When Ni5PdTe6Se2 (No. 160) (at p = 1 GPa) is calculated with PBEsol+DMFT, the largest persistent d-electron local moment in the paramagnet is 0.124 μB, the largest unscreened (instantaneous) d-shell local moment is 1.037 μB and the ratio of the quasiparticle effective mass to the band mass is 1.234.
We ran r²SCAN on VInO4 (No. 88) (shear strain of +1.5% between the [100] and [001] directions) (remark: doubtful) and found that its harmonic average of the effective mass of holes over crystal directions is 1.893 m0.
When CS14 (No. 166) (at p = 4.5 GPa) is calculated with r2SCAN+D3(BJ), the relative volume change is -18.57 %.
We ran B3LYP on CsMgP (P4/nmm) and found that its theoretical minimum vertical band gap is 2.558 eV.
We ran SevenNet-0 (machine-learned potential) on Sc2PtAl4Sn2 (I4/mmm) and found that its bulk elastic modulus is 78 GPa.
When Al2CdNi3 (No. 123) is calculated with r²SCAN, the mean density of states in a window of roughly ±0.2 eV centred on EF is 0.462 states/eV per atom.
We ran GW (G₀W₀@HSE06) on AlNi2Hf2As (No. 122) (ε = +2% along [001], all other strain components zero) and found that its theoretical VBM–CBM gap is 1.01 eV.
We ran PET-OMat-S (machine-learned potential) on Sn3Pd2Ca2Ge (No. 8) and found that its heat of formation is -0.65 eV per atom.
When C38-type AlMnGe is calculated with DFT-LDA, the mean density of states in a window of roughly ±0.2 eV centred on EF is 0.664 states/eV per atom, the spin polarisation near the Fermi level is -62.21 % and the maximum atom-resolved spin moment is 1.623 μB. When it is measured, the ordered moment is 1.4 μB (powder, for Mn, neutron diffraction).
We ran DFT-LDA on ZrTi2C3 (Immm) (+3.6% shear strain between [100] and [001]) and found that its mean density of states in a window of roughly ±0.2 eV centred on EF is 0.155 states/eV per atom.
When GaV2C MAX phase is calculated with DFT-LDA, the mean density of states in a window of roughly ±0.2 eV centred on EF is 0.582 states/eV per atom.
When Mo2CaBaO8 (No. 82) is calculated with SCAN (remark: doubtful), the electron effective mass m* is 2.39 m0.
When In6AuNi2Pd (No. 6) is calculated with SevenNet-0 (machine-learned potential) (remark: without LO-TO splitting), the highest optical phonon frequency at Γ is 171 cm^-1.
We ran GGA-PBEsol on SnCdPb2Te4 (No. 160) (-1.5% strain applied along the [0001] axis) and found that its volume per atom is 31.0 Å3/atom.
When AgBC4N4 (No. 215) is calculated with HSE12, the strong-absorption edge at α = 10 × 10⁴ cm⁻¹ is 6.587 eV, the reflectance at 589 nm is 4.857 %, the refractive index at 589 nm is 1.565, the optical extinction coefficient at a wavelength of 589 nm is 0.000, the refractive index at 193 nm is 2.068 and the optical extinction coefficient at a wavelength of 193 nm is 0.003.
We ran MS-PBEl on BaPbMnO4 (I4mm) and found that its harmonic average of the effective mass of holes over crystal directions is 0.782 m0 and its maximum atom-resolved spin moment is 2.636 μB.
We ran r2SCAN+rVV10 on Ru4Co5 (I4/mmm) and found that its net spin moment is 1.35 Bohr magnetons per atom.
We ran GGA-PBEsol on Al3Mo4 (No. 69) and found that its heat of formation is -0.10 eV per atom.
When In2Co (No. 70) (at p = 7.5 GPa) is calculated with HSE, the volume per atom is 16.8 Å3/atom. When In2Co (Fddd) at ambient pressure is measured, the volume is 18.46 Å³/atom (diffraction).
We ran HSE on NiVSb2 (P63/mmc) and found that its mean density of states in a window of roughly ±0.2 eV centred on EF is 0.407 states/eV per atom, its Voigt–Reuss–Hill shear modulus is 61.76 GPa, its VRH Young's modulus is 159.5 GPa, its elastic stiffness c11 is 180.3 GPa, its elastic stiffness c12 is 87.94 GPa and its elastic stiffness c13 is 102.8 GPa.
We ran r²SCAN on InPd4BiSb2 (P1) and found that its heat of formation is -0.44 eV per atom.
We ran HSE on SnNbTiHf (No. 99) (remark: without LO-TO splitting) and found that its highest optical phonon frequency at Γ is 259 cm^-1.
When Ti3Co4 (I4/mmm) is calculated with GGA-PBEsol, the lowest zone-center optical phonon frequency (negative if imaginary) is 102.7 cm^-1.
We ran r²SCAN on PbCsCl3 (No. 221) (constrained to the CsPbBr3 lattice) and found that its electron effective mass m* is 0.34 m0.
When Al3In3P2As4 (No. 156) (+1.5% equibiaxial strain in (0001), other strain components zero) is calculated with Hartree-Fock, the theoretical VBM–CBM gap is 6.90 eV.
When ZnIr2Fe (No. 123) (+3% (001) biaxial strain) is calculated with MVS, the net spin moment is 0.02 Bohr magnetons per atom.
When TlHF2 (No. 194) is calculated with TASK, the electron effective mass m* is 0.70 m0.
When CoIr9Ru2 (No. 123) (+2.4% equibiaxial strain in (001), other strain components zero) is calculated with r²SCAN (remark: doubtful), the maximum atom-resolved spin moment is 2.213 μB.
We ran r2SCAN+SOC on GaCu3 (No. 225) and found that its mean density of states in a window of roughly ±0.2 eV centred on EF is 0.258 states/eV per atom and its ⟨vF⟩ is 12.18 10⁵ m/s.
When NpAg3O4 (No. 69) is calculated with sX-LDA, the net spin moment is 0.25 Bohr magnetons per atom.
When VHf3Se8 (No. 166) is calculated with rev-vdW-DF2, the spin polarisation near the Fermi level is 64.62 %.
We ran r²SCAN on Ti4C3Sn (No. 166) (constrained to the Ti4C3Bi lattice) and found that its average distance from each atom to its closest neighbor is 2.248 angstrom and its average distance from the Sn site to its 12 nearest neighbors is 3.110 angstrom.